First-principles data

NaSiPS (space group I2_12_12_1) (wavelength: 1550) was studied in crystal optics for second-harmonic generation (r2SCAN's bands, shifted to HSE06's gap), where its Δn at 1550 nm equals 0.030 and its shortest phase-matched second-harmonic wavelength equals 1163 nm.
PrAu2In (space group Fm-3m) was studied in r²SCAN, where its volume per atom equals 22.6 Å^3/atom. In experiments on it, the volume is 21.95 Å³/atom (diffraction).
Within r²SCAN, MoBe4C3 (space group R-3m) is found to have a ΔHf of -0.17 eV per atom.
CuGaCl4 (space group P-42c) was studied in r2SCAN, of the electrons alone, at long wavelengths, where its optical refractive index equals 1.781 and its birefringence Δn equals 0.068.
Ba(SCN)2 (space group P-4m2) was studied in r²SCAN, where its volume per atom equals 23.3 Å^3/atom. Experimentally, Ba(SCN)2 (C2/c) has a volume of 21.29 Å³/atom (diffraction).
Ca2NiFeO6 (space group R-3) was studied in r2SCAN+U, harmonic, where its r2SCAN+U frequency of the lowest zone-center optical mode (imaginary reported as negative) equals 63 1/cm, its highest zone-centre mode frequency from r²SCAN+U, neglecting LO–TO splitting equals 587 1/cm, its wavenumber of the softest cell-doubling mode from r²SCAN+U (negative when imaginary) equals 77 1/cm, its wavenumber of the largest imaginary mode at the r²SCAN+U level (written as negative, 0 if absent) equals 0 1/cm, its phonon ω_max (r2SCAN+U) equals 587 1/cm and its ⟨ωph⟩ (r2SCAN+U) equals 309 1/cm.
Ga2SnSiS6 (space group P1) was studied in PBEsol, where its total magnetic moment per atom equals 0.00 μ_B/atom.
Ta3CAs2 (space group P6_3/mmc) was studied in PBEsol, where its computed bandgap energy equals 0.00 eV.